Computed values

According to r2SCAN+D3(BJ), HfMo$_{3}$S$_{7}$Te (P3m1) has a formation energy of -1.04 eV per atom.
At the r2SCAN meta-GGA level, ZrInNaSe$_{3}$ (P2$_{1}$/m) shows a volume of 25.8 Å³ per atom.
According to DFT (PBEsol), ScLuGe$_{2}$O$_{7}$ (C2) (remark: doubtful) has a hole mass (harmonic mean over directions) of 2.417 m_e.
At the r2SCAN meta-GGA level, WNiSe$_{4}$ (P2/c) (remark: without LO-TO splitting) shows a highest zone-center phonon frequency of 257 cm⁻¹.
At the SevenNet-l3i5 (machine-learned potential) level, A15 IrTi$_{3}$ (+1.2% biaxial strain in the (001) plane) shows an energy relative to the unstrained cell of 2.118 meV/atom and a mean in-plane stress, positive in tension of 1.804 GPa.
At the r2SCAN meta-GGA level, ZnAgAsO$_{4}$ (I-4) shows a lowest optical phonon at the zone centre (negative if imaginary) of 53.93 cm⁻¹, a mean electronic relative permittivity of 3.447, a long-wavelength refractive index (mean over directions) of 1.857 and a birefringence (extraordinary less ordinary index) of -0.064.
According to BEEF-vdW, Ti5MoN6 (P-62m) (on the lattice of W5MoN6) has a net magnetic moment of 0.26 μB per atom.
According to DFT (PBEsol), Zn$_{3}$BeS$_{4}$ (P-43m) has a mean electronic relative permittivity of 5.888, a long-wavelength refractive index (mean over directions) of 2.426 and a birefringence (extraordinary less ordinary index) of 0.000.
At the DFT-LDA level, α-elemental tin (+1% biaxial strain in the (110) plane, other dimensions held) (remark: without LO-TO splitting) shows a highest zone-center phonon frequency of 188 cm⁻¹. Measurements on Sn (diamond cubic (alpha-Sn), Fd-3m) find a highest zone-centre phonon of 198 cm⁻¹ (film, 300 K, Raman spectroscopy).
According to optB88-vdW, TaP (I41md) has a volume of 16.0 Å³ per atom.
At the r2SCAN meta-GGA level, Cd$_{2}$Mg$_{2}$STe$_{3}$ (Cm) (at 1.5 GPa) shows a longest distance from Mg to its first shell of neighbours of 2.818 Å and a change in volume of -3.242 %.
According to HSE06 hybrid DFT, AsTe2 (C2/m) (+1.5% shear strain between [001] and [010]) has a theoretical band gap of 0.00 eV.
At the HSE06 hybrid DFT level, PtPdF$_{6}$ (R-3) (+1% uniaxial strain along [0001], other dimensions held) (remark: doubtful: it relaxed to a cell whose proportions differ from the given one's by over 8%) shows a theoretical band gap of 0.00 eV.
At the SevenNet-l3i5+D3(BJ) (machine-learned potential) level, RuLiF$_{6}$ (P312) (remark: without LO-TO splitting) shows a highest zone-center phonon frequency of 620 cm⁻¹.
According to r2SCAN+D3(BJ), In4Se3S (R3m) (at 2 GPa) has a change in volume of -5.868 %.
According to HSE06 hybrid DFT, Pb5ZnSe6 (C2/m) (on the lattice of Pb5CdSe6) has a mean distance to the nearest neighbour of 2.862 Å and a mean distance from the Zn site to its 6 nearest neighbours of 2.798 Å.
At the r2SCAN meta-GGA level, ordered Ga$_{0.25}$Al$_{0.75}$N (R-3m) shows a theoretical band gap of 3.83 eV. As measured, Ga0.25Al0.75N (alloy, P63mc) has a band gap of 5.2 eV (film, doped, 295 K, photoluminescence).
At the r2SCAN+rVV10 level, ZnNiRuY$_{2}$ (Imm2) (-2% biaxial strain in the (001) plane) shows a volume of 18.5 Å³ per atom.
According to evGW0@r2SCAN, AlBNP (Pmc2$_{1}$) (+3% biaxial strain in the (100) plane, other dimensions held) has a theoretical smallest direct gap of 2.056 eV.
According to mBEEF, Ir$_{7}$Ni (Fm-3m) has a net magnetic moment of 0.31 μB per atom.
According to DFT-LDA, SnNbHfS$_{6}$ (R3) has a density of states within about 0.2 eV of the Fermi level of 0.238 states/eV per atom.
At the DFT (PBEsol) level, Al$_{2}$NP (P3m1) (+0.5% biaxial strain in the (0001) plane) shows a volume of 15.1 Å³ per atom.
At the DFT (PBEsol) level, MgSr$_{2}$Ba (P4mm) shows a bulk modulus of 14 GPa.
According to GFN1-xTB (tight binding), B$_{3}$NP$_{2}$ (Imm2) has a lowest optical phonon at the zone centre (negative if imaginary) of 265.9 cm⁻¹.
According to r2SCAN meta-GGA, CdCs$_{2}$S$_{2}$ (Ibam) (+1.6% biaxial strain in the (010) plane) has a static dielectric constant of 9.3.
According to DFT (PBEsol), AuAgNa$_{2}$Se$_{2}$ (P-6m2) (on the lattice of Na2AgAuTe2) (remark: without LO-TO splitting) has a highest zone-center phonon frequency of 152 cm⁻¹.
According to DFT (PBEsol), SnSc$_{2}$ (P6$_{3}$/mmc) has a lowest optical phonon at the zone centre (negative if imaginary) of 77.77 cm⁻¹.
According to DFT-LDA, Al$_{3}$Ga$_{2}$Zr (P-4m2) has a volume of 17.4 Å³ per atom.
According to rVV10, InHf$_{2}$N$_{2}$ (P2/m) has a density of 9.777 g/cm³, a mean distance to the nearest neighbour of 2.296 Å, a lattice constant a of 5.422 Å, a lattice constant b of 3.252 Å, a lattice constant c of 9.627 Å and a β of the conventional cell of 90.16 °.
According to PET-OMat-S (machine-learned potential), Sc$_{2}$NS (R3m) has a volume of 14.6 Å³ per atom.
According to r2SCAN+SOC, Lu$_{2}$OSeF$_{2}$ (R-3m) (+2% biaxial strain in the (11-20) plane) has an energy relative to the unstrained cell of 6.875 meV/atom and a mean in-plane stress, positive in tension of 3.542 GPa.
At the DFT-LDA level, L12 Ir$_{3}$Nb shows a volume of 14.4 Å³ per atom. Measurements on Ir3Nb (Pm-3m) find a volume of 14.72 Å³/atom (diffraction).